Simulation summary

When rhombohedral NaPSeTe (R3m, No. 160) is calculated with WC, the calculated smallest direct gap is 0.989 eV. We ran HSE06+D3(BJ) on a freestanding sheet of Al2NCl (in-plane εxx = εyy = +1.5%) and found that its electron affinity is 2.51 eV. When trigonal Cd2MgF6 (P-3m1, No. 164) is calculated with DFT (PBEsol), the static permittivity is 15.1. When orthorhombic CaMn2O3 (Cmmm, No. 65) is calculated with DFT (PBE), the volume is 12.4 Å³/atom. We ran DFT (PBEsol) on PtPd2NiSi4 (Pm) (-2% biaxial strain in the (010) plane) and found that its lattice constant a is 5.331 Å, its lattice constant b is 3.559 Å, its lattice constant c is 5.817 Å, its density is 8.710 g/cm³, its mean distance to the nearest neighbour is 2.364 Å and its shortest distance from Ni to its first shell of neighbours is 2.336 Å. When 2H-SiGe (under 2 GPa) is calculated with GW (G0W0 from PBEsol), the calculated smallest direct gap is 1.137 eV. When cubic Laves phase ThIr2 is calculated with DFT (PBEsol), the volume is 18.4 Å³/atom. Experimentally, it has a volume of 18.73 Å³/atom (diffraction). We ran DFT (PBE) on monoclinic Hg8S2Se3Te3 (Pm, No. 6) and found that its mean distance from the Hg site to its 4 nearest neighbours is 2.755 Å. When fluorite TiO2 is calculated with MACE-MPA-0 (machine-learned potential), the volume is 9.4 Å³/atom. Experiment gives TiO2 (P42/mnm) a volume of 10.39 Å³/atom (diffraction). When tetragonal ZrTiSe4 (P-4m2, No. 115) is calculated with DFT (PBEsol), the volume is 22.0 Å³/atom. As measured, ZrTiSe4 (P2/m) has a volume of 23.13 Å³/atom (diffraction). When tetragonal Rb4HCl3 (P4/mmm, No. 123) is calculated with DFT (PBE), the energy of formation is -1.52 eV/atom. When rutile HfO2 (P4_2/mnm, No. 136) is calculated with DFT (PBE), the shear modulus (Hill average) is 100.9 GPa, the Young's modulus (Hill average) is 260.4 GPa, the elastic constant C11 is 260.9 GPa, the elastic constant C13 is 139.8 GPa and the elastic constant C33 is 450.0 GPa. As measured, HfO2 (P21/c) has a shear modulus of 109.2 GPa (powder, sonic resonance at room temperature). As measured, HfO2 (phase not stated) has a Young's modulus of 220 GPa. When wurtzite CdTe (biaxially strained by +2% in the (11-20) plane, cell otherwise fixed) is calculated with DFT (PBEsol), the mean distance to the nearest neighbour is 2.844 Å, the shortest distance from Te to its first shell of neighbours is 2.844 Å and the longest distance from Te to its first shell of neighbours is 2.859 Å. When a freestanding sheet of Sb2SeTe2 (+0.5% uniaxial strain along the shortest lattice vector) is calculated with HSE06@PBE, the calculated band gap is 1.14 eV. When cubic Mg2AuGe (F-43m, No. 216) is calculated with DFT (PBE) (remark: without LO-TO splitting), the top optical phonon is 239 cm-1. When BaSrTi2O6 (R3m) (+2% biaxial strain in the (0001) plane) is calculated with RPBE, the calculated smallest direct gap is 2.218 eV. In experiments on BaSrTi2O6 (alloy, Pm-3m), the smallest direct gap is 3.96 eV (film, optical transmittance). We ran DFT (PBEsol) on orthorhombic VTiO4 (Cmmm, No. 65) and found that its density of states within about 0.2 eV of the Fermi level is 0.464 states/eV per atom, its spin polarisation near the Fermi level is 97.33 % and its largest spin moment on one atom is 0.917 μB. We ran GFN1-xTB (tight binding) on rhombohedral Ga3ScO6 (R3, No. 146) and found that its shear modulus (Hill average) is 44.18 GPa, its Young's modulus (Hill average) is 118.8 GPa, its elastic constant C11 is 223.8 GPa, its elastic constant C12 is 104.7 GPa, its elastic constant C13 is 69.96 GPa and its elastic constant C33 is 209.8 GPa. We ran MEAM (force field) on hexagonal FeCo9 (P-6m2, No. 187) and found that its volume is 11.1 Å³/atom. When LiCuCl2 (P4/mmm) is calculated with PET-MAD-S 1.6 (machine-learned potential), the bulk modulus is 51 GPa. We ran DFT (r2SCAN) on tetragonal BaCaTi2O6 (P4/mmm, No. 123) (uniaxially strained by -0.8% along [110]) and found that its lattice constant a is 3.919 Å, its lattice constant c is 7.863 Å, its density is 5.077 g/cm³, its mean distance to the nearest neighbour is 2.103 Å, its shortest distance from Ba to its first shell of neighbours is 2.757 Å and its longest distance from Ba to its first shell of neighbours is 2.853 Å. We ran DFT (r2SCAN) on tetragonal Sr2HfSnO6 (I4/m, No. 87) (remark: doubtful) and found that its hole mass (harmonic mean over directions) is 2.060 m_e. When cubic NaLaZr2O6 (Fm-3m, No. 225) is calculated with MACE-MPA-0 (machine-learned potential), the energy of formation is -3.16 eV/atom. We ran DFT (r2SCAN) on orthorhombic Ba2ScNbO6 (Amm2, No. 38) and found that its energy of formation is -3.42 eV/atom.